First-principles data

## EuPb3 (Pm-3m)
DFT-PBEsol results
remark: not the ground state; without LO-TO splitting
top zone-centre optical mode: 107 cm^-1

## SnTiSr2O6 (No. 123), at 2.5 GPa
vdW-DF-cx results
volume: 12.6 Å^3/atom

## Cu2TiCo (No. 47)
MACE-MPA-0 (machine-learned potential) results
bulk modulus B_0: 133 GPa

## MoLi2F6 (No. 136)
PET-OMat-S+D3(BJ) (machine-learned potential) results
volume: 11.3 Å^3/atom
measured: volume 11.21 Å³/atom (diffraction)

## tetragonal Ruddlesden–Popper Ni3La4O10, +1.6% biaxial strain in the (001) plane, other dimensions held
DFT-PBEsol results
remark: doubtful
spin polarisation near the Fermi level: -15.18 %
largest atomic spin magnetic moment: 0.270 Bohr magnetons

## CuCoCr6 (No. 187)
MACE-MPA-0 (machine-learned potential) results
volume: 11.7 Å^3/atom

## rhombohedral MoS2, +1.5% biaxial strain in the (0001) plane
GFN1-xTB (tight binding) results
remark: doubtful: it relaxed to a cell whose proportions differ from the given one's by over 8%
lowest ω_opt(Γ) (< 0 if imaginary): 232.9 cm^-1

## LiGaS2 (R-3m)
PET-OMat-S (machine-learned potential) results
lowest ω_opt(Γ) (< 0 if imaginary): 141.6 cm^-1

## InAlSb2 (R3m)
DFT-PBEsol results
theoretical density: 5.019 g/cc
average nearest-neighbor distance: 2.706 Å

## AgCoTe4 (No. 10), +1.5% biaxial strain in the (001) plane
rev-vdW-DF2 results
density of electronic states g(E) within roughly 0.2 eV on either side of the Fermi level: 0.549 states/eV per atom
ΔE vs. the undeformed cell: 2.913 meV/atom
mean in-plane normal stress in the tension-positive convention: 1.262 GPa

## Hf2ScKO6 (No. 121)
DFT (LDA) results
remark: doubtful: it includes the strain energy of another functional's geometry
ΔH_f: -3.45 eV atom⁻¹

## alpha-BiI (C2/m), +2.4% shear strain between [010] and [100]
PBE+D3(BJ) results
ΔE vs. the undeformed cell: 1.220 meV/atom
τ_shear: 0.416 GPa

## ZrHfGe2O8 (No. 82)
AM05 results
remark: doubtful
hole effective mass (harmonic mean over directions): 1.450 m0

## Rh2Ag3LiO6 (No. 12), +4.5% uniaxial strain along [001]
MACE-MPA-0 (machine-learned potential) results
ΔE vs. the undeformed cell: 11.43 meV/atom
uniaxial normal stress (compression negative): 6.552 GPa

## Al4P2AsSb (Cm)
PET-OMat-S (machine-learned potential) results
bulk modulus B_0: 68 GPa

## Li2GeMoO6 (R-3), +3% shear strain between [11-20] and [1-100]
DFT-PBEsol results
lowest ω_opt(Γ) (< 0 if imaginary): 107.8 cm^-1
direction-averaged optical dielectric constant: 6.187
n_avg (long-wavelength limit, mean over directions): 2.487